DFT results

| Compound | Symmetry | System | Theory | Remark | Vacuum work function [eV] | expt. |
|---|---|---|---|---|---|---|
| AuAlGa | F-43m | (110) surface, 4.3 Å film | DFT (PBEsol) | - | 4.55 | - |
| VWS3Te | No. 31 | isolated sheet, 1 layer | optB88-vdW | doubtful | 5.97 | - |
| Mn2LaSi2 (101) surface | No. 139 | 11.3 Å film | DFT (PBE) | - | 4.55 | - |
| AuAg | - | (11-20) film, about 7 Å thick, with Pt for the outermost Ag | DFT (PBEsol) | doubtful | 5.27 | - |
| delta′-Al3Li (311) surface | - | 12.1 Å film | DFT (PBE) | - | 3.98 | - |
| 1T-CrTe2 | - | isolated sheet, 4 layers | r2SCAN+rVV10 | - | 5.49 | - |
| simple cubic Ge (001) surface | No. 221 | 10.8 Å film | DFT (r2SCAN) | - | 4.25 | Ge (Fd-3m): work function 4.77 eV ((001) face) |
| ThN | - | film, in (001) orientation,, about 13 Å thick | DFT (r2SCAN) | doubtful | 1.79 | - |
| RhRu5 (100) surface | No. 12 | 6.5 Å film | DFT (PBEsol) | - | 5.30 | - |
| B20 NiSi (001) surface | No. 198 | 11.3 Å film | AM05 | - | 4.62 | NiSi (Pnma): work function 4.82 eV |
| Pt2Mo-type Ni2V (001) surface | - | 11.3 Å film | optB86b-vdW | - | 5.09 | - |
| Bi2TiZr2Mg (100) surface | No. 71 | 8.3 Å film | DFT (PBE) | - | 3.84 | - |
| Ta2VC3 | P-3m1 | (10-10) surface, 10.8 Å film | vdW-DF-C09 | - | 4.05 | - |
| MoWN2 (100) surface | No. 58 | 4.9 Å film | DFT (PBEsol) | - | 4.60 | - |
| Co2Rh (001) surface | No. 71 | 15.4 Å film | DFT (PBEsol) | - | 4.49 | - |
| NbKS2 (11-20) surface | No. 194 | 5.1 Å film | DFT (PBEsol) | - | 3.20 | - |
| GeBi2Te4 | No. 160 | isolated sheet, 2 layers | rev-vdW-DF2 | doubtful | 5.44 | - |
| B2 CuY (110) surface | - | 9.7 Å film | PW91 | - | 2.66 | - |
| NiIn2 | I4/mcm | (101) surface, 8.4 Å film | DFT (PBE) | - | 4.21 | - |
| Co2Cu3 | Immm | (001) surface, 6.1 Å film | DFT (PBEsol) | - | 4.87 | - |
| CoMnTaSc (110) surface | No. 99 | 10.8 Å film | DFT (PBEsol) | doubtful | 4.23 | - |
| Co2FeMn (010) surface | No. 44 | 8.0 Å film | DFT (PBE) | - | 4.45 | - |
| InSb (010) surface | No. 59 | 15.2 Å film | r2SCAN+D3(BJ) | - | 4.37 | InSb (zinc blende, F-43m): work function 4.77 eV |
| PtScMgSi (10-10) surface | No. 186 | 3.7 Å film | PW91 | - | 2.92 | - |
| ZrTiCN (110) surface | No. 123 | 4.5 Å film | DFT (PBEsol) | - | 2.87 | - |
| GeSb2Se4 | No. 160 | isolated sheet, 2 layers | DFT (r2SCAN) | doubtful | 5.79 | - |
| cubic PtBaAs (001) surface | - | 10.1 Å film | DFT (PBEsol) | - | 3.28 | - |
| MgO | - | film, in (0001) orientation,, about 11 Å thick, with Ni for the outermost Mg | DFT-LDA | - | 5.24 | - |
| ThNi | - | (100) film, about 14 Å thick, with La for the outermost Th | DFT (PBEsol) | - | 2.34 | - |
| ZnNi | - | film, in (110) orientation,, about 8 Å thick, with Hg for the outermost Zn | MS2 | - | 4.62 | - |
| PtIrSi2 | - | film, in (100) orientation,, about 7 Å thick (on the ordered crystal's own axes) | DFT (PBEsol) | - | 4.95 | - |
| NiCoSi4 (101) surface | No. 123 | 12.4 Å film | DFT (PBE) | - | 4.93 | - |